Calculated properties

Crystal  Space group  Method  Volume [Å³ per atom]  expt.
tetragonal HfTiTe  P4/nmm, #129  r2SCAN+D4  23.3  -
monoclinic Li2ScSiN3  C2/m, #12  r²SCAN  10.1  -
CdS  P63/mmc  r2SCAN+rVV10  23.8  CdS (F-43m): volume = 24.81 Å³/atom (diffraction)
hexagonal AgCl  P6_3/mmc, #194  rev-vdW-DF2  25.2  AgCl (Fm-3m): volume = 21.33 Å³/atom (diffraction)
orthorhombic V2O5  Fdd2, #43  r2SCAN+rVV10  16.0  V2O5 (Pmmn): volume = 12.80 Å³/atom (292 K, diffraction)
monoclinic MgZn8GeF20  Cm, #8  HSE  12.1  -
MoO3  R3c  r2SCAN+U  13.3  MoO3 (Pnma): volume = 12.69 Å³/atom (diffraction)
hexagonal AcRh  P6_3/mmc, #194  GGA-PBEsol  26.1  -
orthorhombic BaAuC6  Immm, #71  r2SCAN+rVV10  15.4  -
CuGaTeSe  Cc  r2SCAN+rVV10  24.1  -
cubic Lu3Bi5O12  I-43m, #217  r²SCAN  16.1  -
trigonal KNbTe2  P31m, #157  r2SCAN+rVV10  29.2  -
hexagonal Mn3MoN4  P6_3/mmc, #194  r²SCAN  9.6  -
C15 NbCo2  -  r²SCAN  13.0  volume = 12.95 Å³/atom (diffraction)
tetragonal Sc2Nb3Si4  P4_12_12, #92  r²SCAN  16.8  -
Hf5Nb2C6O2  R-3m  r²SCAN  12.1  -
tetragonal KThIr3Ge3  P4/nmm, #129  r2SCAN+rVV10  20.2  -
orthorhombic Si2As4Se  Pnma, #62  HSE06+D3  23.4  -
orthorhombic Sr2CO4  Pnma, #62  r²SCAN  12.0  -
trigonal Cu2TiTe4  P-3m1, #164  vdW-DF-cx  24.2  -
monoclinic BiZn6IO8F8  P2/m, #10  r2SCAN+rVV10  11.5  -
trigonal La8Ti7WMoSb7O48  P312, #149  r²SCAN  13.7  -
Mg4ON2  R3m  r2SCAN+rVV10  12.3  -
rhombohedral PtS2  R-3m, #166  HSE06+D3  18.7  PtS2 (P-3m1): volume = 18.26 Å³/atom (diffraction)
monoclinic WRe3ON7H4  Pm, #6  r²SCAN  9.1  -
AlSbO3  R-3  r2SCAN+rVV10  13.9  -
triclinic V10S21  P-1, #2  r2SCAN+rVV10  18.6  -
monoclinic Zr3O3N2  Cm, #8  r²SCAN  14.3  -
cubic KUO3  Pm-3m, #221  r²SCAN  15.9  -
rhombohedral Pb3Ir4O14  R-3m, #166  r²SCAN  12.4  -
Zr36Ni11BiN12  Pmm2  r²SCAN  16.4  -
triclinic CsBa3Mg7Al9N16  P1, #1  r²SCAN  12.9  -